With MACE-MPA-0 (machine-learned potential), we obtain for CoAgSi2 (space group Pmc21) ((100) in-plane biaxial strain of -3%) (remark: doubtful: it relaxed to a cell whose proportions differ from the given one's by over 8%) an energy relative to the unstrained cell of 8.651 meV/atom and a mean in-plane stress, positive in tension of -3.474 GPa.
Calculations on SiS2-type beryllium chloride with r²SCAN+D3(BJ) yield a volume of 21.6 Å³ per atom. Measurements on BeCl2 (Ibam) find a volume of 22.58 Å³/atom (diffraction).
Calculations on divanadium hydride (V2H) (space group I41/amd) ((001) in-plane biaxial strain of -1%) with PBEsol yield a density of states within about 0.4 eV of the Fermi level of 0.680 states/eV per atom and a mean in-plane stress, positive in tension of -4.520 GPa.
With SevenNet-l3i5 (machine-learned potential), we obtain for BaLaAlO4 (space group I4mm) (remark: doubtful: it relaxed to a cell whose proportions differ from the given one's by over 8%) a bulk modulus of 112 GPa.
Calculations on In7GaAs6Sb2 (space group Pm) (+1.6% (100) biaxial strain, out-of-plane dimension fixed) with PBEsol yield an energy relative to the unstrained cell of 5.482 meV/atom and a mean in-plane stress, positive in tension of 1.857 GPa.
With WC, we obtain for ZrNb2TaSi8 (space group C222) a density of states within about 0.4 eV of the Fermi level of 0.292 states/eV per atom.
Calculations on Cd2SnGeO6 (space group R3) with LDA yield a volume of 11.7 Å³ per atom.
Calculations on BaSrSb4O12 (space group P2/m) (+0.75% [100] uniaxial strain) with PBEsol yield an electron effective mass of 0.41 electron masses.
With PET-OMat-S (machine-learned potential), we obtain for MgAg6 (space group I4/mmm) a volume of 18.0 Å³ per atom.
With PBE, we obtain for MnCo2Ge (space group Fm-3m) a density of 8.658 g/cm³, a mean distance to the nearest neighbour of 2.482 Å, a lattice constant a of 5.732 Å and a mean distance from the Mn site to its 8 nearest neighbours of 2.482 Å. In the lab, MnCo2Ge (Fm-3m) shows a = 5.743 Å (L2_1 full Heusler).
With PET-MAD-S 1.6 (machine-learned potential), we obtain for CaZn2As2 (space group P-3m1) (remark: without LO-TO splitting) a highest zone-center phonon of 211 cm⁻¹.
With PBE, we obtain for Cs2Sn2Br3I3 (space group Pmmm) ((001) in-plane biaxial strain of -1.5%) (remark: doubtful) an energy relative to the unstrained cell of 3.151 meV/atom.
With WC, we obtain for β-brass (CuZn) (space group Pm-3m) ((110) in-plane biaxial strain of -2.4%) a density of states within about 0.2 eV of the Fermi level of 0.242 states/eV per atom and a mean Fermi velocity of 13.06 10⁵ m/s.
Calculations on a sheet of Ge2PBr (both in-plane lattice constants changed by -2.4%) with PBE yield a theoretical band gap of 1.07 eV.
With PBEsol, we obtain for scheelite-type sodium pertechnetate a density of 3.723 g/cm³, a mean distance to the nearest neighbour of 1.847 Å, a lattice constant a of 5.328 Å, a lattice constant c of 11.62 Å and a mean distance from the Na site to its 8 nearest neighbours of 2.563 Å. In experiments on it, a = 5.339, c = 11.869 Å (scheelite, X-ray diffraction).
Calculations on HfZr2NbO8 (space group I-4) with MACE-MPA-0 (machine-learned potential) yield an elastic constant C11 of 387.4 GPa, an elastic constant C12 of 132.9 GPa, an elastic constant C13 of 98.04 GPa, an elastic constant C33 of 322.5 GPa and an elastic constant C44 of 11.98 GPa.